## In$_2$N$_5$Sc$_2$Y in R3m
PBEsol results
calculated largest E$_g$ near the Fermi energy: 1.164 eV
calculated energy gap between occupied and unoccupied states: 1.164 eV

## GeBi4Te7 in P-3m1
r²SCAN+rVV10 results
calculated largest E$_g$ near the Fermi energy: 0.793 eV
calculated energy gap between occupied and unoccupied states: 0.793 eV
lab value: band gap = 0.22 eV (0 K, intrinsic conductivity against temperature)

## AlFeLa$_2$O$_6$ in I4/m
HSE06 results
remark: not the ground state; doubtful
calculated largest E$_g$ near the Fermi energy: 3.503 eV

## delafossite LaCuO2 in R-3m, Lu substituting for La, 1 in 8
DSH results
calculated largest E$_g$ near the Fermi energy: 4.695 eV
calculated energy gap between occupied and unoccupied states: 4.695 eV